Simulation summary

orthorhombic CuHg2GaSe4 (Aem2, no. 39) / HSE (remark: doubtful: it includes the strain energy of another functional's geometry) / ΔE vs. I-4 order: 7.680 meV per atom
V2O (P-3m1), on the lattice of Ti2O / LDA+U / calculated band gap: 0.00 eV
orthorhombic IrCo3 (Imm2, no. 44), -1.6% (001) biaxial strain / GGA-PBEsol / net magnetic moment μ: 1.21 μ_B/atom
monoclinic BiSbTe2Se2 (Cm, no. 8) / GGA-PBEsol / conventional unit-cell parameter β: 110.5 deg
TiWAl10 (P312), +0.5% biaxial strain in the (0001) plane / r²SCAN (remark: doubtful) / net magnetic moment μ: 0.10 μ_B/atom
rhombohedral NaAlSSe (R3m, no. 160) / SevenNet-0 (machine-learned potential) / cell volume per atom: 19.9 Å³/atom
PbSnCdSe3 (Imm2) / HSE (remark: doubtful: it includes the strain energy of another functional's geometry) / E_form: -0.52 eV per atom
Cd2LaNi (Cmcm), -0.75% uniaxial strain along [010] / SevenNet-l3i5 (machine-learned potential) / elastic strain energy: 0.185 meV per atom / uniaxial stress (tension positive): -0.356 GPa
monoclinic In2Si2O7 (indium pyrosilicate) (C2/m, no. 12), +1.6% uniaxial deformation along [001] / DD-PBE0 / calculated direct gap Eg,dir: 5.939 eV
Cu7Cd (Fm-3m), +1.5% uniaxial strain along [001], other dimensions held / r²SCAN / mean density of states in a window of roughly ±0.2 eV centred on EF: 0.303 states/eV per atom / elastic strain energy: 1.257 meV per atom / uniaxial stress (tension positive): 2.519 GPa
tetragonal HfTaZr (I4mm, no. 107) / r²SCAN / calculated band gap: 0.00 eV
CoPt3Cu4 (C2/m) / HSEsol / mean density of states in a window of roughly ±0.2 eV centred on EF: 0.291 states/eV per atom / spin polarization near the Fermi level: -11.51 % / maximum local spin moment: 2.360 μB
trigonal LaHfSbO6 (P312, no. 149), -1% (11-20) biaxial strain / MS1 / optical transition energy (median): 9.206 eV / elastic strain energy: 2.036 meV per atom / mean biaxial stress (tension positive): -2.005 GPa
tetragonal CoCu5Al (I4mm, no. 107) / GGA-PBEsol / cell volume per atom: 11.7 Å³/atom
BaSrAu2S2Br2 (P4mm) / SCAN / mean density of states in a window of roughly ±0.2 eV centred on EF: 0.424 states/eV per atom
Mo4AlGeC2 (P-6m2), on the lattice of Nb4AlGeC2 / PET-OMat-S (machine-learned potential) / B0: 110 GPa
Na2ZnBr2I2 (P1), on the lattice of Ag2ZnBr2I2 / MVS / calculated band gap: 4.52 eV
wurtzite cadmium(II) selenide, +6.75% [11-20]/[0001] shear strain / LDA (VWN) / calculated band gap: 0.24 eV; vs experimental value: unstrained CdSe (α, P63mc): band gap = 1.74 eV (298 K)
trigonal Cd3Hg2ZnTe6 (P3m1, no. 156) / HSE / calculated band gap: 0.77 eV
monoclinic TaNb3As4 (Cm, no. 8) / r²SCAN / E_form: -0.76 eV per atom
tetragonal FePd3 (I4/mmm, no. 139) / DFT-LDA / lowest ω_opt(Γ) (< 0 if imaginary): 151.1 1/cm
tetragonal Sr4Hf3O10 (I4/mmm, no. 139) / MACE-MPA-0 (machine-learned potential) / shear modulus (VRH average): 84.02 GPa / Young's modulus (Voigt–Reuss–Hill average): 210.9 GPa / elastic stiffness coefficient c11: 295.8 GPa / elastic stiffness coefficient c12: 63.61 GPa / elastic stiffness coefficient c13: 75.97 GPa / elastic stiffness coefficient c33: 270.1 GPa
cubic BaTaO3 (Pm-3m, no. 221) / PBEsol+U / VRH Poisson's ratio: 0.282 / polycrystalline longitudinal sound velocity: 6.046 km/s / vt (polycrystal): 3.329 km/s / Debye characteristic temperature from elastic data: 464.1 K
orthorhombic VMo6Cr (Cmmm, no. 65) / HISS / mean density of states in a window of roughly ±0.2 eV centred on EF: 0.460 states/eV per atom
orthorhombic MoCoNi2Si5 (Imm2, no. 44), +2% (100) biaxial strain / GFN1-xTB (tight binding) / cell volume per atom: 15.8 Å³/atom
hexagonal InAl3Se4 (P6_3mc, no. 186) / B1WC / calculated band gap: 1.84 eV
tetragonal V5Se4 (I4/m, no. 87), +0.75% (001) biaxial strain / r²SCAN / cell volume per atom: 16.1 Å³/atom
monoclinic BaAu2Bi2 (P2_1/m, no. 11) / r²SCAN / cell volume per atom: 28.9 Å³/atom
tetragonal NaMgSb (P4/nmm, no. 129), -1% uniaxial deformation along [110] / LAK / calculated band gap: 1.42 eV
orthorhombic Ta3MoSe6Te2 (Pmm2, no. 25) / r²SCAN+rVV10 (remark: doubtful: it includes the strain energy of another functional's geometry) / E_form: -0.72 eV per atom
orthorhombic IrCuAl (Imma, no. 74) / HISS / calculated band gap: 0.00 eV
tetragonal UAu2Si2 (I4/mmm, no. 139) / HISS / calculated band gap: 0.00 eV; vs experimental value: band gap = 0 eV (a metal, no gap)